Calculated properties

Within r2SCAN+rVV10, Pb₂CdI₆ (space group C2/m) is found to have a computed band gap of 2.34 eV.
Al₂SrB₂O₇ (space group R32) was studied in DFT-r2SCAN, where its computed band gap equals 5.27 eV.
Within GW (G0W0@HSE06), CsGeP (space group P3m1) is found to have a computed band gap of 0.85 eV.
Experiment gives GdSF (P4/nmm) a band gap of 2.53 eV (optical absorption edge). Within DFT-r2SCAN, GdSF (space group P4/nmm) is found to have a computed band gap of 1.44 eV.
Within DFT-HSE06, LiTa₂ (space group P2₁/m) (P = 15 GPa) is found to have a computed band gap of 0.00 eV.
Within DFT-HSE06, ordered Sc₀.₅Al₀.₅N (space group P4/mmm) is found to have a computed band gap of 1.82 eV.
Within PBE0, PuCs₂Cl₆ (space group P-3m1) (under biaxial strain of +1.6% in the (11-20) plane) is found to have a computed band gap of 3.84 eV.
Ag₃K₃P₂ (space group R-3m) was studied in DFT-HSE06, where its computed band gap equals 1.84 eV.